{"formula": "BiCuOTe", "sg": "P4/nmm", "case": "+1% biaxial strain in the (001) plane", "xc": "MS2", "atomic volume [A^3/atom]": 19.1}
{"formula": "CuAgLa2Si2", "sg": "P-6m2", "case": "-0.8% uniaxial strain along [0001]", "xc": "PBE+D3", "atomic volume [A^3/atom]": 22.1}
{"formula": "BST50 (BaSrTi2O6)", "sg": "P4/mmm", "case": "+0.75% uniaxial strain along [001]", "xc": "rigid-ion Morse (force field)", "atomic volume [A^3/atom]": 12.5}
{"formula": "iron (Fe)", "sg": "I4/mmm", "case": "-0.8% uniaxial strain along [100]", "xc": "SevenNet-0 (machine-learned potential)", "atomic volume [A^3/atom]": 10.6, "observed": "unstrained Fe (Im-3m): volume = 11.77 Å³/atom (300 K, diffraction)"}
{"formula": "In5AlP6", "sg": "P-4m2", "case": "at 3 GPa", "xc": "PBEsol", "atomic volume [A^3/atom]": 23.5}
{"formula": "Li2FeCoP2", "sg": "P-4m2", "case": "-1% biaxial strain in the (001) plane", "xc": "PBE", "atomic volume [A^3/atom]": 12.9}
{"formula": "Ge3SiO8", "sg": "R-3", "case": "-1% biaxial strain in the (10-10) plane", "xc": "r²SCAN", "atomic volume [A^3/atom]": 8.2}
{"formula": "LaAuSSe", "sg": "Amm2", "case": "at 1 GPa", "xc": "CHGNet 0.3.0 (machine-learned potential)", "atomic volume [A^3/atom]": 23.2}
{"formula": "W3Ta", "sg": "Pm-3n", "case": "-1% biaxial strain in the (110) plane", "xc": "LDA", "atomic volume [A^3/atom]": 16.0}
{"formula": "Al7Ni", "sg": "P-6m2", "case": "+0.75% biaxial strain in the (0001) plane", "xc": "PBEsol", "atomic volume [A^3/atom]": 15.4}
{"formula": "Au2LiRb", "sg": "P4/mmm", "xc": "PET-MAD-S 1.6 (machine-learned potential)", "atomic volume [A^3/atom]": 23.1}
{"formula": "GaInAs2", "sg": "P3m1", "xc": "PET-OMAD-S (machine-learned potential)", "atomic volume [A^3/atom]": 25.5}